SrMnAs2O7 in No. 2 / r2SCAN meta-GGA / maximum local spin moment 4.580 Bohr magnetons
Co3VAsO8 in C2/m / PBE+U / maximum local spin moment 2.730 Bohr magnetons
HgFeF4 in No. 140 / PBE+U / maximum local spin moment 3.790 Bohr magnetons
BaSrMnWO6 in No. 216, pressurized to 16 GPa / PBEsol+U (remark: doubtful: the k-mesh, or the interpolation on it, may be too coarse) / maximum local spin moment 3.751 Bohr magnetons
Ba2MnZn2F10 in No. 12 / r2SCAN meta-GGA / maximum local spin moment 4.610 Bohr magnetons
KNi3F7 in No. 74 / r2SCAN meta-GGA / maximum local spin moment 1.770 Bohr magnetons
ZrCr2MoN4 in No. 156, ordering with P3m1 symmetry, 12% of pairs unlike / DFT (PBEsol) (remark: not the ground state; doubtful: a reported test of magnetic order or of stability may not show what is said of it) / maximum local spin moment 0.002 Bohr magnetons
Sr4Gd3Cu3 in P63mc / PBE+U / maximum local spin moment 7.090 Bohr magnetons
Sc2Fe3NiSi4 in No. 28 / DFT (PBE) / maximum local spin moment 1.450 Bohr magnetons
EuCu5Sn in No. 194 / PBE+U / maximum local spin moment 6.720 Bohr magnetons
Li2MnF6 in P-3m1 / rSCAN / maximum local spin moment 2.799 Bohr magnetons
MnSnTa2O8 in C2/m, spins alternating (001) planes / vdW-DF-cx / maximum local spin moment 4.494 Bohr magnetons / energy difference ΔE with respect to the ferromagnetically initialised state -2.09 meV per Mn atom
Li3SbNi2O6 in No. 12, ordering with C2/m symmetry, 67% of pairs unlike / DFT (PBEsol) / maximum local spin moment 1.559 Bohr magnetons; vs measured: Li3SbNi2O6 (C2/m): ordered moment 1.62 μB (for Ni, at a low temperature, by neutron diffraction, on a powder)
HgMnF4 in No. 215, at the lattice parameters of InMnF4 / DFT (PBEsol) / maximum local spin moment 4.224 Bohr magnetons
NiO in R-3m, +5.4% shear strain between [1-100] and [0001] / DFT (PBE) / maximum local spin moment 1.358 Bohr magnetons; vs measured: unstrained NiO (rhombohedral, R-3m): ordered moment 2 μB (for Ni, neutron diffraction)
RbMnNiF6 in Imma / PBE+U / maximum local spin moment 3.840 Bohr magnetons